Calculated properties

orthorhombic BeSnPAs (I212121) was studied in PET-MAD-S 1.6 (machine-learned potential), where its volume equals 21 Å³/atom.

tetragonal MgTaIr2 (P4/mmm) was studied in mBEEF, where its volume equals 15 Å³/atom.

SrPbCdO2ICl (Cm) was studied in r2SCAN+rVV10, where its volume equals 24 Å³/atom.

Within HSE06+D3(BJ), trigonal Sn2TiS3Se3 (P3m1) (pressure: 2 GPa) is found to have a volume of 21 Å³/atom.

MgSe (R3m) (+2% uniaxial strain along [1-100]) was studied in DFT (r2SCAN), where its volume equals 26 Å³/atom.

When unstrained Ti2Se (Pnnm) is measured, the volume is 16.46 Å³/atom (diffraction). hexagonal Ti2Se (P63/mmc) (biaxial ε∥ = -2.4%, (0001) plane) was studied in LAK, where its volume equals 18 Å³/atom.

Within r2SCAN+rVV10, TaNi2In (Fm-3m) is found to have a volume of 14 Å³/atom.

TiW (Cmmm) was studied in SCAN, where its volume equals 16 Å³/atom.

Within DFT (PBEsol), half-Heusler HfPtGe (pressure: 5 GPa) is found to have a volume of 18 Å³/atom.

In the lab, unstrained AgNCO (P21/m) shows a volume of 14.89 Å³/atom (diffraction). Within rVV10, monoclinic AgNCO (P21/m) (biaxial ε∥ = -1%, (001) plane) is found to have a volume of 15 Å³/atom.

Within DFT (LDA), orthorhombic ordered Cd0.4Zn0.6S0.4Se0.6 (Imm2) (biaxial ε∥ = +1%, (001) plane) is found to have a volume of 23 Å³/atom.

Within hybrid DFT (HSE06), orthorhombic Zr3TaNi2 (Fmm2) is found to have a volume of 17 Å³/atom.

Within DFT (PBEsol), orthorhombic ordered In0.75Al0.25P0.25As0.75 (Pmm2) is found to have a volume of 26 Å³/atom.

tetragonal ordered InP0.25Sb0.75 (P-4m2) was studied in PET-OMat-S+D3(BJ) (machine-learned potential), where its volume equals 33 Å³/atom.

Within DFT (LDA), orthorhombic ZnSbP (I212121) is found to have a volume of 21 Å³/atom.

Within DFT (PBEsol), trigonal CaMg2AsSb (P3m1) is found to have a volume of 25 Å³/atom.